GeSi$_{3}$O$_{8}$ (C2/m), N$_{\mathrm{O}}$ (site 1 of 3), 12.5% N | DFT (PBEsol) | lattice parameter a 8.543 Å | unit-cell parameter b 5.506 Å | c lattice constant 4.278 Å | average bond length at the dopant site (3 nearest neighbors) 1.831 Å | lattice volume change on a per-atom basis 1.762 %
TaPO$_{5}$, slab cut parallel to the (100) plane, about 10 Å thick (on the ordered crystal's own axes) | DFT (PBEsol) | lattice parameter a 3.977 Å | unit-cell parameter b 6.490 Å | avg. NN distance r$_{NN}$ 1.628 Å | out-of-plane distance between the outermost atoms 9.124 Å
Al3PAs2 (P3m1) | DFT-LDA | lattice parameter a 3.944 Å | c lattice constant 19.32 Å
NiPt$_{2}$CoSi$_{4}$ (Pm), Al$_{\mathrm{Ni}}$, 1 in 4 | DFT (PBE) | lattice parameter a 5.342 Å | unit-cell parameter b 3.505 Å | c lattice constant 5.930 Å | average bond length at the dopant site (10 nearest neighbors) 2.617 Å | lattice volume change on a per-atom basis 1.618 %
WTi2VO8 (Cmm2) | DFT (PBE) | lattice parameter a 6.580 Å | unit-cell parameter b 6.673 Å | c lattice constant 5.901 Å
TiTaGe2Si2 (F222) | DFT (PBEsol) | lattice parameter a 4.867 Å | unit-cell parameter b 8.406 Å | c lattice constant 8.707 Å | mass per unit volume 8.023 g/cm3 | avg. NN distance r$_{NN}$ 2.578 Å | minimum interatomic distance 2.565 Å
α-Al$_{2}$O$_{3}$ (R$\bar{3}$c), W$_{\mathrm{Al}}$, 1 in 16 | DFT (PBE) | lattice parameter a 4.855 Å | c lattice constant 13.23 Å | average bond length at the dopant site (6 nearest neighbors) 2.091 Å | lattice volume change on a per-atom basis 2.845 %
Co3Sn2S2 (R-3m) | DFT (PBE) | lattice parameter a 5.390 Å | c lattice constant 13.15 Å [experiment: a = 5.364, c = 13.166 Å (298 K, neutron powder diffraction)]
SiGe$_{5}$C$_{2}$ (P$\bar{4}$2m), In$_{\mathrm{Ge}}$ (next to 4 Ge), 1 in 20 | DFT (PBE) | lattice parameter a 5.101 Å | c lattice constant 5.370 Å | average bond length at the dopant site (4 nearest neighbors) 2.525 Å | lattice volume change on a per-atom basis 1.317 %
PdTiSi$_{2}$ (Pmc2$_{1}$) | DFT (PBEsol) | lattice parameter a 3.730 Å | unit-cell parameter b 4.766 Å | c lattice constant 6.539 Å | mass per unit volume 6.013 g/cm3 | avg. NN distance r$_{NN}$ 2.444 Å | minimum interatomic distance 2.437 Å
CdHgSeTe (R3m) | DFT (PBE) | lattice parameter a 4.554 Å | c lattice constant 22.28 Å
Ti$_{7}$CN$_{6}$ (R$\bar{3}$m), O$_{\mathrm{N}}$ (site 2 of 3), 16.7% O | DFT (PBEsol) | lattice parameter a 2.985 Å | c lattice constant 51.35 Å | average bond length at the dopant site (6 nearest neighbors) 2.187 Å | lattice volume change on a per-atom basis 0.599 %
Co$_{2}$SiO$_{4}$ (I4$_{1}$/amd), Ga$_{\mathrm{Si}}$, 1 in 4 | DFT (PBE) | lattice parameter a 5.794 Å | c lattice constant 8.201 Å | average bond length at the dopant site (4 nearest neighbors) 1.881 Å | lattice volume change on a per-atom basis 1.954 %
Ti$_{2}$ZrN$_{3}$ (P$\bar{3}$m1) | DFT (PBEsol) | lattice parameter a 3.060 Å | c lattice constant 7.492 Å | mass per unit volume 6.258 g/cm3 | avg. NN distance r$_{NN}$ 2.145 Å | minimum interatomic distance 2.125 Å
AlBNP (P3m1) | PBE+D3(BJ) | lattice parameter a 3.162 Å | c lattice constant 6.487 Å
Al$_{9}$CuAg$_{2}$ (P4/mmm), Zn$_{\mathrm{Al}}$ (site 2 of 4), 1 in 36 | DFT (PBEsol) | lattice parameter a 3.972 Å | c lattice constant 12.04 Å | average bond length at the dopant site (12 nearest neighbors) 2.823 Å | lattice volume change on a per-atom basis -0.314 %